{"formula": "Sc₂InAl₂N₅", "sg": "#44", "xc": "DFT-PBEsol", "lattice parameter along the a axis [Å]": 3.061, "lattice parameter b [Å]": 4.418, "lattice parameter c [Å]": 15.35, "density [g cm⁻³]": 5.259, "⟨dNN⟩ [Å]": 2.112, "mean bond length at the Al site for 6-fold coordination [Å]": 2.119}
{"formula": "NaInS₂", "sg": "#166", "xc": "DFT-PBEsol", "lattice parameter along the a axis [Å]": 3.800, "lattice parameter c [Å]": 19.89, "density [g cm⁻³]": 4.044, "⟨dNN⟩ [Å]": 2.694, "mean bond length at the In site for 6-fold coordination [Å]": 2.634, "observed": "a = 3.803, c = 19.89 Å (powder, X-ray diffraction)"}
{"formula": "Cd₃Hg₃S₅Se", "sg": "#156", "case": "Bi_S (site 1 of 5), 6.67% Bi doping", "xc": "DFT-r2SCAN", "lattice parameter along the a axis [Å]": 4.232, "lattice parameter c [Å]": 20.89, "mean dopant–neighbour distance over the 4 closest atoms [Å]": 2.803, "relative change in volume per atom [%]": 2.331}
{"formula": "Li4Ag2PbBi", "sg": "R3m", "case": "In substituting for Li (next to 4 Ag and 4 Li), 1 in 16", "xc": "DFT-PBEsol", "lattice parameter along the a axis [Å]": 4.745, "lattice parameter c [Å]": 23.34, "mean dopant–neighbour distance over the 8 closest atoms [Å]": 2.927, "relative change in volume per atom [%]": 2.025}
{"formula": "CaMg₃O₈", "sg": "#148", "case": "Na_Mg, 1-in-12 replacement", "xc": "DFT (LDA)", "lattice parameter along the a axis [Å]": 6.914, "lattice parameter c [Å]": 8.585, "mean dopant–neighbour distance over the 6 closest atoms [Å]": 2.210, "relative change in volume per atom [%]": 0.781}
{"formula": "AlBP2", "sg": "R3m", "xc": "DFT-PBEsol", "lattice parameter along the a axis [Å]": 3.506, "lattice parameter c [Å]": 17.88}
{"formula": "Ti2SiGe", "sg": "P21/m", "case": "Zr substituting for Ti (site 1 of 4), 1 in 16", "xc": "DFT-PBEsol", "lattice parameter along the a axis [Å]": 5.046, "lattice parameter b [Å]": 3.643, "lattice parameter c [Å]": 13.49, "mean dopant–neighbour distance over the 7 closest atoms [Å]": 2.683, "relative change in volume per atom [%]": 1.285}
{"formula": "MgGe2O5", "sg": "Pc", "xc": "DFT-PBE", "lattice parameter along the a axis [Å]": 6.142, "lattice parameter b [Å]": 8.304, "lattice parameter c [Å]": 9.984, "angle between the a and c axes of the conventional cell [degrees]": 127.3}
{"formula": "TiMoS4", "sg": "P-6m2", "case": "Sc substituting for Mo, 1 in 4", "xc": "rev-vdW-DF2", "lattice parameter along the a axis [Å]": 3.307, "lattice parameter c [Å]": 11.88, "mean dopant–neighbour distance over the 6 closest atoms [Å]": 2.521, "relative change in volume per atom [%]": 2.137}
{"formula": "WMoS₃Se", "sg": "#8", "case": "Re_Mo (next to 5 S and 1 Se), 1-in-4 replacement", "xc": "r2SCAN+D3(BJ)", "lattice parameter along the a axis [Å]": 25.71, "lattice parameter b [Å]": 3.202, "lattice parameter c [Å]": 5.536, "mean dopant–neighbour distance over the 6 closest atoms [Å]": 2.414, "relative change in volume per atom [%]": -0.063}
{"formula": "BiSbTe3", "sg": "R3m", "xc": "PBE+D3(BJ)", "lattice parameter along the a axis [Å]": 4.323, "lattice parameter c [Å]": 29.96, "density [g cm⁻³]": 7.332, "⟨dNN⟩ [Å]": 3.058, "mean interlayer distance [Å]": 9.986}
{"formula": "Si₇CGe₆", "sg": "#8", "xc": "DFT (LDA)", "lattice parameter along the a axis [Å]": 12.48, "lattice parameter b [Å]": 3.780, "lattice parameter c [Å]": 11.32, "angle between the a and c axes of the conventional cell [degrees]": 95.55}